Computed values

* Ga11AuBi12O48 in No. 12: HSE06 cell volume per atom 11.8 Å3/atom
* Ta2Hf3Si3N in No. 193: r2SCAN cell volume per atom 15.3 Å3/atom
* SnO in Cmcm: optB86b-vdW cell volume per atom 21.3 Å3/atom [observed: SnO (P4/nmm): volume 17.46 Å³/atom (diffraction)]
* AlCsGeO4 in No. 33: r2SCAN cell volume per atom 17.4 Å3/atom
* SnNaSb2 in No. 122: r2SCAN cell volume per atom 31.2 Å3/atom
* SnAl2InAu2 in No. 129: r2SCAN cell volume per atom 21.0 Å3/atom
* Ta8K3Te4Se6S6 in No. 187: r2SCAN cell volume per atom 26.2 Å3/atom
* K8OSe3 in Pm-3m: HSE06 cell volume per atom 33.6 Å3/atom